- LaYNi4Ga2 in P-6m2, (0001) biaxial strain, ε_∥ = +3.6%, ε_⊥ = 0: PBEsol density of states within about 0.2 eV of the Fermi level 0.647 states/eV per atom, energy relative to the unstrained cell 34.25 meV/atom, mean in-plane stress, positive in tension 8.452 GPa
- silica (SiO2) in P2_12_12_1: GLLB-SC calculated smallest direct gap 9.944 eV; vs measured: SiO2 (P42/mnm): optical gap = 8.75 eV (single crystal, 290 K, optical absorption threshold)
- Cd3Hg3S2Se4 in P3m1: Stillinger-Weber (force field) (remark: without LO-TO splitting) highest zone-center phonon 359 cm⁻¹
- Y4AlSb5 in I4/m: PBEsol density of states within about 0.2 eV of the Fermi level 0.337 states/eV per atom
- Y2Mn2Ga2B in C2/m: PBEsol formation energy -0.39 eV per atom
- AuFeFBr3 in P1: HSE06+D3 calculated band gap 2.21 eV
- C10H24N2NiO6 in C2: SCAN largest spin moment on one atom 1.682 μB
- PbSnSe3 in Amm2: SCAN (remark: doubtful: it includes the strain energy of another functional's geometry) formation energy -0.26 eV per atom
- alpha-nickel molybdate in C2/m, (100) biaxial strain, ε_∥ = +2.4%, ε_⊥ = 0: r²SCAN+rVV10 magnetic moment 0.33 μB per atom
- AgAu3Ga4O8 in R-3m: r²SCAN formation energy -1.37 eV per atom
- Tl2PbSe3 in C2/m: PET-OMAD-S (machine-learned potential) (remark: without LO-TO splitting) highest zone-center phonon 122 cm⁻¹
- RhAu8 in I4/mmm: PET-OMat-S (machine-learned potential) bulk modulus 145 GPa
- HgZn2Te3 in Imm2: SG4 (remark: without LO-TO splitting) highest zone-center phonon 185 cm⁻¹
- NbAu in P4/mmm, -1% biaxial strain in the (001) plane: v2-sregTM density of states within about 0.2 eV of the Fermi level 0.891 states/eV per atom, mean Fermi velocity 5.267 10⁵ m/s
- SnGeSSe in Pm, [100]–[001] shear strain: +2.25%: HLE16 calculated smallest direct gap 1.198 eV
- C5H5BO4 in P2_1/c, biaxially strained by +2.4% in the (001) plane: GW (G₀W₀@r²SCAN) calculated smallest direct gap 5.450 eV
- Lu3NbO7 in Pnma: PBEsol calculated smallest direct gap 2.850 eV; vs measured: Lu3NbO7 (alloy, Fm-3m): band gap = 3.8 eV (absorption edge in optical transmission)
- TiSHCl in R3m, biaxially strained by -0.8% in the (0001) plane: rVV10 hole mass (harmonic mean over directions) 1.149 m_e, energy relative to the unstrained cell 1.355 meV/atom, mean in-plane stress, positive in tension -1.834 GPa
- Hf2V3Rh in R-3m: PBEsol bulk modulus 187 GPa
- HfV4C4P in I4/mmm: PBEsol formation energy -0.21 eV per atom
- D019 Ti3Sn in P63/mmc, +1.5% uniaxial strain along [0001]: r²SCAN volume 18.0 Å³ per atom
- AgAuNiSn in P3m1, 10 GPa: PBEsol volume 15.8 Å³ per atom
- In5N3As2 in I4/mmm, at 9 GPa: PBEsol density of states within about 0.2 eV of the Fermi level 0.307 states/eV per atom
- Pb4MgS5 in I4: PBEsol elastic Debye temperature 235.2 K
- TaPdNi2 in P4/mmm, lattice parameters set to TaFeNi2 values: HSE06 calculated band gap 0.00 eV
- Zr2CoNiSi2 in C2/m, -0.75% strain applied along the [100] axis: HSE06 calculated band gap 0.00 eV
- VNO5 in P4/nmm: SevenNet-0+D3(BJ) (machine-learned potential) lowest optical phonon at the zone centre (negative if imaginary) -46.11 cm⁻¹
- L21 Ni2MnSb: r²SCAN magnetic moment 1.06 μB per atom; vs measured: saturation moment per atom = 0.825 μB
- FePtNiCu in I-4m2: MACE-MPA-0 (machine-learned potential) formation energy -0.15 eV per atom
- PtNi2CuAl4 in P4mm: MACE-MPA-0 (machine-learned potential) (remark: without LO-TO splitting) highest zone-center phonon 338 cm⁻¹
- KP6 in Pm-3m: N12 volume 26.1 Å³ per atom
- La3Li2Sn2 in Immm, (001) biaxial strain, ε_∥ = +2.4%, ε_⊥ = 0: PET-MAD-S 1.6 (machine-learned potential) energy relative to the unstrained cell 11.25 meV/atom, mean in-plane stress, positive in tension 2.431 GPa